First-principles data

TaNiSi2 in No. 139 / DFT-PBE / volume: 13.6 Å³/atom
Hf2ZrS6 in C2/m / PBE+D3(BJ) / volume: 21.6 Å³/atom
NbMoSe4 in No. 51, under 2 GPa / GFN1-xTB (tight binding) / volume: 18.0 Å³/atom
Si2GeO6 in C222, -1% biaxial strain in the (001) plane / PET-OMAD-S+D3(BJ) (machine-learned potential) / volume: 14.4 Å³/atom
Cd2STe in No. 8, (010)-plane biaxial strain: +2% / Stillinger-Weber (force field) / volume: 29.8 Å³/atom
ZrAg in No. 166 / MEAM (force field) / volume: 20.3 Å³/atom; vs experiment: ZrAg (P4/nmm): volume 19.85 Å³/atom (diffraction)
Ga4PAs3 in No. 121 / GFN1-xTB (tight binding) / volume: 23.6 Å³/atom
AgCu2In in No. 216, under 6 GPa / DFT-PBE / volume: 15.3 Å³/atom
pyrite cobalt disulfide, treated as non-magnetic / DFT-PBEsol / volume: 13.0 Å³/atom; vs experiment: CoS2 (Pa-3): volume 14.16 Å³/atom (295 K, diffraction)
LaLuTa2O8 in No. 5, (001)-plane biaxial strain: +1% / PET-OMat-S+D3(BJ) (machine-learned potential) / volume: 12.9 Å³/atom
InAlPAs in No. 160, (0001)-plane biaxial strain: -1% / PET-OMAD-S+D3(BJ) (machine-learned potential) / volume: 23.1 Å³/atom
AgCl in F-43m, +3% uniaxial strain along [110] / GFN1-xTB (tight binding) / volume: 27.8 Å³/atom; vs experiment: unstrained AgCl (Fm-3m): volume 21.33 Å³/atom (diffraction)
TiTaN2 in P4/mmm / SevenNet-0 (machine-learned potential) / volume: 10.3 Å³/atom
CaHg2As2 in No. 139 / PBE+D3(BJ) / volume: 25.1 Å³/atom
Sc2Sb2S3Te3 in No. 8 / PET-OMat-S (machine-learned potential) / volume: 29.7 Å³/atom
In5P3As2 in No. 160 / DFT-PBE / volume: 27.7 Å³/atom